Formula	Space group	System	Functional	Result	experiment
zinc-blende InAs	F-43m	on the r2SCAN+rVV10 structure	r2SCANh	calculated band gap 0.55 eV	band gap 0.36 eV (zinc blende)
HoAu2	I4/mmm	-	HSEsol	cell volume per atom 19.8 Å3/atom	volume 20.15 Å³/atom (diffraction)
GdPt	Pnma	-	MACE-MPA-0 (a learned potential that was trained on PBE), at its own relaxed structure and not DFT's	cell volume per atom 22.9 Å3/atom	volume 22.25 Å³/atom (diffraction)
Na2Zn3(SeO3)4	C2/c	structure from r2SCAN relaxation	PBE0	calculated band gap 5.87 eV	-
antifluorite sodium selenide	Fm-3m	-	DFT-r2SCAN	cell volume per atom 25.8 Å3/atom	volume 26.31 Å³/atom (diffraction)
cubic scandium oxide	Ia-3	-	HSEsol	E_f -3.84 eV per atom	formation enthalpy -1908.6 kJ/mol (Mn2O3 type, 298 K)
chalcopyrite CuGaS2	I-42d	on the r2SCAN structure	r2SCAN with independent particles and HSE06's gap, where absorption reaches 1 per μm	calculated opt. band gap 2.26 eV	band gap 2.53 eV (chalcopyrite, 298 K, direct)
CsCl-type nitinol	-	-	DFT-r2SCAN	cell volume per atom 13.3 Å3/atom	TiNi (P21/m): volume 13.64 Å³/atom (diffraction)
perovskite calcium stannate	-	-	DFT-r2SCAN	second-order elastic constant C66 99.2 GPa	-
KInSe2	C2/c	based on the r²SCAN-rVV10 crystal structure	HLE17	calculated band gap 2.14 eV	KInSe2 (C2/c): band gap 2.71 eV (film, UV/visible spectroscopy)
TaNi3	P21/m	-	DFT (LDA)	unit cell dimension a 4.442 Å; b-axis length 5.011 Å; c 8.459 Å; crystallographic angle β 100.85 °	a = 4.532, b = 5.125, c = 8.632 Å (quoted cell, on the paper's own axes)
LaAu	Pnma	-	vdW-DF-cx	E_f -0.81 eV per atom	-
Ti2CS	P63/mmc	-	AM05	cell volume per atom 12.1 Å3/atom	volume 12.49 Å³/atom (diffraction)
K2Ce(PO4)2	I4_1/amd	structure from r2SCAN relaxation	mTASK	calculated smallest direct band-gap energy Eg,dir 2.03 eV	K2Ce(PO4)2 (P21/c): band gap 2.46 eV (optical absorption)
cubic strontium titanate	-	-	DFT-HSE06	calculated band gap 3.36 eV	band gap 3.2 eV (cubic perovskite)
LuNi	Pnma	-	DFT-r2SCAN	cell volume per atom 18.4 Å3/atom	-
LaIn3	Pm-3m	-	B3LYP	unit cell dimension a 4.860 Å	a = 4.739 Å
alpha-yttrium	-	-	DFT (LDA)	longitudinal sound velocity 3.97 km s⁻¹; transverse speed of sound 2.27 km s⁻¹; Debye temperature 242 K	longitudinal speed of sound 4280 m/s (α), transverse speed of sound 2.4 km/s, Debye temperature 214 K (298 K, calorimetric)
wurtzite-stannite copper cadmium germanium sulfide	Pmn2_1	-	DFT-PBEsol	cell volume per atom 19.4 Å3/atom	volume 19.85 Å³/atom (diffraction)
PbCuAsS3	Pmn2_1	-	r2SCAN+rVV10	calculated band gap 1.02 eV	band gap 1.31 eV (orthorhombic)
NaSi3BO8	P-1	-	r2SCAN+rVV10	bulk modulus B 79 GPa	bulk modulus 69 GPa (reedmergnerite, single crystal, high-pressure X-ray diffraction)
Si-wadeite (potassium tetrasilicate)	-	-	vdW-DF3-opt2	unit cell dimension a 6.613 Å; c 9.582 Å	a = 6.612, c = 9.51 Å (high-pressure phase K2SiSi3O9)
Cs2HgSn3S8	P212121	-	DFT (LDA)	unit cell dimension a 7.524 Å; b-axis length 11.701 Å; c 17.654 Å	a = 7.667, b = 12.341, c = 17.901 Å (293 K, diffraction, on the paper's own axes)
α-magnesium bismuthide	-	-	MS2	unit cell dimension a 4.662 Å; c 7.323 Å	a = 4.675, c = 7.39 Å (hexagonal)